We ran r2SCAN on monoclinic In2AlGa2P4As (space group Cm) and found that its volume is 22.8 Å³ per atom. We ran r2SCAN on rutile-type IrO2 and found that its resistivity from phonons at 300 K (in the basal plane) is 7.356 μΩ cm, its resistivity from phonons at 300 K (along c) is 12.21 μΩ cm, its electron-phonon coupling constant λ is 0.166 and its electrons' mean free path at 300 K is 15.54 nm. As measured, IrO2 (P42/mnm) has a resistivity of 28 μΩ cm (rutile, single crystal, in the basal plane, 300 K, resistivity) and a resistivity of 49 μΩ cm (rutile, single crystal, along c, 300 K, resistivity). When Si5CGe4 (space group R3m) (-2% uniaxial strain along [0001]) is calculated with r2SCAN, the lattice constant a is 3.790 Å, the lattice constant c is 45.44 Å, the density is 3.904 g/cm³, the mean distance to the nearest neighbour is 2.239 Å, the shortest distance from Ge to its first shell of neighbours is 2.335 Å and the longest distance from Ge to its first shell of neighbours is 2.361 Å. We ran PET-MAD-S 1.6+D3(BJ) (machine-learned potential) on rhombohedral Sc2CF2 (space group R-3m) (biaxially strained by +1.5% in the (0001) plane) and found that its volume is 13.2 Å³ per atom. We ran r2SCAN on LaZnGe2Si (space group I4mm) and found that its density of states within about 0.2 eV of the Fermi level is 0.316 states/eV per atom, its Drude plasma energy (mean over directions) is 5.937 eV, its Drude plasma energy (in the basal plane) is 7.094 eV, its Drude plasma energy (along c) is 2.258 eV, its resistivity times mean free path, ρλ (mean over directions) is 13.69 10⁻¹⁶ Ω m² and its resistivity times mean free path, ρλ (in the basal plane) is 9.793 10⁻¹⁶ Ω m². We ran PET-OMat-S (machine-learned potential) on HfAuSn (space group F-43m) and found that its longitudinal speed of sound in a polycrystal is 3.105 km/s, its transverse speed of sound in a polycrystal is 0.870 km/s and its elastic Debye temperature is 103.9 K. We ran PBEsol on tetragonal Pb5S2Se3 (space group I4/mmm) (remark: without LO-TO splitting) and found that its highest zone-center phonon frequency is 191 cm⁻¹. We ran r2SCAN on rhombohedral PdPt2Bi2 (space group R-3m) (+2% (0001) biaxial strain, out-of-plane dimension fixed) and found that its lowest optical phonon at the zone centre (negative if imaginary) is 64.87 cm⁻¹. When cubic Ca3SnSe4 (space group Pm-3m) is calculated with BEEF-vdW (remark: doubtful: the cell and its end members may not have kept one structure), the energy of mixing from SnSe and CaSe in the Fm-3m structure is 10.83 meV/atom. We ran SOGGA on Ca2MnN2 (space group C2/m) (remark: not the ground state) and found that its formation energy is -0.83 eV per atom. When monoclinic BaSn2O3 (space group C2/c) is calculated with BEEF-vdW, the volume is 22.1 Å³ per atom. We ran SevenNet-l3i5 (machine-learned potential) on TiCu2Al (space group P4/mmm) and found that its volume is 13.8 Å³ per atom. Experiment gives TiCu2Al (Fm-3m) a volume of 13.66 Å³/atom (diffraction). We ran vdW-DF-C09 on monoclinic PbCO2Cl (space group C2/m) (+2% (010) biaxial strain, out-of-plane dimension fixed) and found that its energy relative to the unstrained cell is 4.779 meV/atom and its mean in-plane stress, positive in tension is 2.184 GPa. We ran r²SCAN+D3(BJ)-ATM+SOC on monoclinic Ba4PI2Br3 (space group Cm) (remark: doubtful: it includes the strain energy of another functional's geometry) and found that its formation energy is -2.24 eV per atom. When cubic V3Te (space group Pm-3m) is calculated with PBEsol, the density of states within about 0.2 eV of the Fermi level is 0.997 states/eV per atom, the mean Fermi velocity is 2.758 10⁵ m/s, the shear modulus (Hill average) is 40.82 GPa, the Young's modulus (Hill average) is 114.0 GPa, the elastic constant C11 is 195.4 GPa and the elastic constant C12 is 177.8 GPa. When ScCuIn (space group P63/mmc) is calculated with r2SCAN, the density of states within about 0.2 eV of the Fermi level is 0.637 states/eV per atom, the shear modulus (Hill average) is 46.31 GPa, the Young's modulus (Hill average) is 118.2 GPa, the elastic constant C11 is 170.3 GPa, the elastic constant C12 is 80.26 GPa and the elastic constant C13 is 53.89 GPa. We ran HSE06 on tetragonal Sr2IrCoSi2 (space group P-4m2) and found that its density of states within about 0.2 eV of the Fermi level is 0.403 states/eV per atom. When RbY2TlS4 (space group P-6m2) is calculated with PET-OMAD-S (machine-learned potential), the volume is 25.7 Å³ per atom. When Ba2HfZrO6 (space group Fm-3m) (-1% biaxial strain in the (001) plane) is calculated with MACE-MPA-0+D3(BJ) (machine-learned potential), the energy relative to the unstrained cell is 3.343 meV/atom and the mean in-plane stress, positive in tension is -3.678 GPa. When tetragonal CuAuIn4 (space group P4/mmm) is calculated with HSE06 (remark: without LO-TO splitting), the highest zone-center phonon frequency is 160 cm⁻¹. When tetragonal ZnHfN2 (space group I-42d) (biaxially strained by +1.6% in the (001) plane) is calculated with HSEsol, the calculated band gap is 3.22 eV. We ran mTASK on tetragonal LiAlSe2 (space group I4/mcm) and found that its hole mass (harmonic mean over directions) is 0.668 m_e. When orthorhombic Cd2ZrO4 (space group Imma) is calculated with SevenNet-0 (machine-learned potential) (remark: without LO-TO splitting), the highest zone-center phonon frequency is 599 cm⁻¹. We ran TASK on trigonal InAl3P3Sb (space group P3m1) and found that its hole mass (harmonic mean over directions) is 0.307 m_e. We ran r2SCAN on cubic TiFeCoGa (space group F-43m) (with the lattice vectors of TiFeCoAl) and found that its largest spin moment on one atom is 0.001 μB. When rhombohedral GaN (space group R3m) (at p = 5 GPa) is calculated with CAM-B3LYP, the calculated smallest direct gap is 6.350 eV. As measured, GaN (wurtzite, P63mc) at ambient pressure has a band gap of 3.4 eV (at Γ). We ran HSE06 on MgHg2Te3 (space group Imm2) (at 2 GPa) and found that its lattice constant a is 4.570 Å, its lattice constant b is 13.63 Å, its lattice constant c is 6.400 Å, its density is 6.731 g/cm³, its mean distance to the nearest neighbour is 2.766 Å and its shortest distance from Hg to its first shell of neighbours is 2.796 Å. When tetragonal Ag2MgGeTe4 (space group I-4) is calculated with PBEsol0, the volume is 30.8 Å³ per atom. When orthorhombic Ta3NbAu6 (space group Amm2) is calculated with r²SCAN+SOC, the density of states within about 0.4 eV of the Fermi level is 0.627 states/eV per atom. We ran PBEsol on monoclinic SnGe2S6 (space group C2/c) and found that its mean electron effective mass is 0.38 electron masses. When rhombohedral V2W2O11 (space group R-3m) is calculated with r²SCAN+D3(BJ) (remark: doubtful), the hole mass (harmonic mean over directions) is 2.139 m_e. When monoclinic MgGeO3 (space group P21/m) (+3.6% (001) biaxial strain, out-of-plane dimension fixed) is calculated with SevenNet-0+D3(BJ) (machine-learned potential) (remark: without LO-TO splitting), the highest zone-center phonon frequency is 793 cm⁻¹. As measured, unstrained MgGeO3 (R-3) has a highest zone-centre phonon of 722 cm⁻¹ (powder, Raman and infrared spectroscopy).